First-principles data

Task: estimate the vdW-DF-cx result for lead-tin yellow type I (I4/mmm) (at 3 GPa) (remark: doubtful).
Answer: reciprocal of the direction-averaged inverse hole effective mass 0.462 m_e

Task: estimate the r²SCAN+SOC result for URbO₃Cl (P2₁/m) (ε_[100] = +1%, uniaxial).
Answer: calculated bandgap energy 1.7 eV

Q: What does LAK give for strontium digallide (P6/mmm) (ε_[11̄00] = +3%, uniaxial) (remark: doubtful)?
A: The energy relative to the unstrained structure is 8.569 meV per atom.

Q: What does optPBE-vdW give for Ti2AuNiCu2In2 (P-4m2)?
A: The ΔHf is -0.2 eV atom⁻¹.

Task: estimate the r²SCAN+D3(BJ) result for CuCaSr₄ (P4/mmm).
Answer: ΔHf 0.1 eV atom⁻¹

Q: What does HSE06 give for VZrHf₄N₄ (Cm)?
A: The mean atomic volume is 13 Å³ per atom.

Q: What does SOGGA give for Al₄Rh₄Ir₄CdZn₃ (P4̄3m) (using the Mg₃CdIr₄Rh₄Al₄ cell parameters) (remark: doubtful)?
A: The electronic DOS in a window of about ±0.4 eV centered on the Fermi energy is 0.354 states/eV per atom.

Task: estimate the GGA-PBEsol result for AlPbZnZr (Pmmm) (-0.8% (001) biaxial strain).
Answer: calculated bandgap energy 0.0 eV

Q: What does TPSS give for fluorite-type SnO2 (Fm-3m) (remark: doubtful: it includes the strain energy of another functional's geometry)?
A: The relative energy E_rel (reference: Pbcn structure) is 188.3 meV per atom.

Task: estimate the r²SCAN+rVV10 result for HfCo3B2 (P6/mmm).
Answer: electronic DOS in a window of about ±0.2 eV centered on the Fermi energy 0.399 states/eV per atom

Task: estimate the HSE06 result for Sn₂Cr (P6₂22).
Answer: calculated bandgap energy 0.0 eV

Q: What does GGA-PBEsol give for Al₄Pd₅Mg (P4/mmm) (-1% (100) biaxial strain)?
A: The calculated bandgap energy is 0.0 eV.

Task: estimate the rVV10 result for C7H6ClNO2 (P-1) (at 3 GPa).
Answer: reciprocal of the direction-averaged inverse hole effective mass 2.875 m_e

Task: estimate the rev-vdW-DF2 result for BiSnAg (I4mm).
Answer: mean atomic volume 25 Å³ per atom

Q: What does MS0 give for NbTa₂S₆ (P3̄1m) (remark: doubtful: it includes the strain energy of another functional's geometry)?
A: The ΔHf is -1.0 eV atom⁻¹.

Q: What does PBEsol+D3(BJ) give for LiSb₃O₄Br₂ (Amm2)?
A: The calculated direct band gap is 2.422 eV.

Task: estimate the GGA-PBEsol result for A15 SnZr₃.
Answer: electronic DOS in a window of about ±0.2 eV centered on the Fermi energy 1.387 states/eV per atom, GH 43.73 GPa, Young's modulus (Voigt–Reuss–Hill average) 116.0 GPa, elastic stiffness coefficient c11 201.9 GPa, elastic stiffness coefficient c12 66.19 GPa and elastic stiffness coefficient c44 32.34 GPa

Task: estimate the GGA-PBEsol result for KGeVCl6 (C2) (spins parallel).
Answer: mean atomic volume 27 Å³ per atom

Task: estimate the GGA-PBEsol result for Ge₁₀SiC (Cm) (at 1 GPa).
Answer: mean atomic volume 20 Å³ per atom

Q: What does r²SCAN+rVV10 give for Nb4Te5S3 (Cm)?
A: The electronic DOS in a window of about ±0.4 eV centered on the Fermi energy is 0.653 states/eV per atom.

Q: What does r²SCAN give for MgLi₄P₂ (R3̄m)?
A: The mean atomic volume is 19 Å³ per atom.

Q: What does r²SCAN give for C15 Fe₂Hf?
A: The elastic stiffness coefficient c44 is 110.1 GPa, the largest local spin magnetic moment μ_spin is 2.464 μB, the Poisson's ratio (Hill) is 0.239, the longitudinal wave speed cL in a polycrystal is 5.062 km/s, the vt (polycrystal) is 2.963 km/s and the elastic-constant Debye temperature TD is 401.2 K.

Task: estimate the DD-RSH-CAM result for MoLiNaO₄ (I4̄).
Answer: calculated direct band gap 9.084 eV

Q: What does SevenNet-l3i5 (machine-learned potential) give for Cs2IrF6 (P-3m1)?
A: The elastic stiffness coefficient c44 is 3.02 GPa, the Poisson's ratio (Hill) is 0.376, the longitudinal wave speed cL in a polycrystal is 2.076 km/s, the vt (polycrystal) is 0.927 km/s and the elastic-constant Debye temperature TD is 114.7 K.

Task: estimate the PBEsol+SOC result for chromium nitride (I4/mmm).
Answer: net magnetic moment μ 0.0 μB per atom

Task: estimate the GAM result for TaTl₂NaSe₄ (I4̄2m).
Answer: lowest ω_opt(Γ) (< 0 if imaginary) 18.31 cm-1

Q: What does rev-vdW-DF2 give for PtSnTiS₆ (R3)?
A: The ΔHf is -0.8 eV atom⁻¹.

Q: What does GGA-PBEsol give for Sn₄AgAu₂ (R3̄m) (at 6 GPa)?
A: The electronic DOS in a window of about ±0.2 eV centered on the Fermi energy is 0.375 states/eV per atom.

Q: What does GGA-PBEsol give for Zn5Se4Te (P3m1)?
A: The calculated direct band gap is 0.397 eV.

Task: estimate the HISS result for Au₂PdNi₃Ta₂ (I2₁2₁2₁).
Answer: calculated bandgap energy 0.0 eV

When WSSe (P3m1) is measured, the optical gap is 1.84 eV (film, 1 layer, photoluminescence band centre).
Q: What does HSE06@PBE give for WSSe (Pm) (ε_[001] = +1.5%, uniaxial)?
A: The calculated bandgap energy is 1.5 eV.

Task: estimate the TPSSh result for Ag2InAlS2TeSe (P1).
Answer: calculated bandgap energy 1.5 eV